formula  space group  case  experiment  functional  remark  result
Ca2RhF8  C2/m  (001) surface, 12.7 Å film  -  HSE  -  VBM depth below vacuum 7.83 eV
monoclinic Gd<sub>2</sub>Ge<sub>2</sub>O<sub>7</sub>  C2/m, monoclinic  (110) surface, d<sub>slab</sub> = 16.6 Å  -  r²SCAN  -  magnetic moment 1.27 μB per atom
Ru2Co5Ni3  P3m1  Fe substituting for Co (next to 9 Co and 3 Ru), 6.67% Fe  -  PBEsol+DMFT  -  long-time d-shell moment in the paramagnet (maximum over sites) 1.046 μ_B; maximum instantaneous local moment of a d shell 2.095 μ_B
ErPd₂Si₂  I4/mmm  -  a = 4.099, c = 9.876 Å (tetragonal ThCr2Si2-type, 300 K, powder X-ray diffraction)  GGA-PBEsol  -  length of lattice vector a 4.097 angstrom; c-axis lattice parameter 9.910 angstrom
A15 GeNb<sub>3</sub>  -  substitutional cadmium on the niobium site, site fraction 1/24  -  r²SCAN  -  substitutional energy 0.89 eV
LaIr3Zn2  P6/mmm  neutral B interstitial, 36-atom cell  -  HSE  -  density of electronic states g(E) within roughly 0.4 eV on either side of the Fermi level 0.435 states/eV per atom
tetragonal hafnium zirconium niobium nitride HfZr<sub>3</sub>NbN<sub>5</sub>  I4mm, tetragonal  (110) surface, d<sub>slab</sub> = 4.5 Å  -  r2SCAN+D3(BJ)  -  work function φ 2.65 eV
monoclinic niobium tin sulfide NbSn<sub>2</sub>S<sub>6</sub>  C2/m, monoclinic  free-standing 2D crystal, layer count 1  -  HSE06+D3(BJ)  doubtful  work function φ 5.77 eV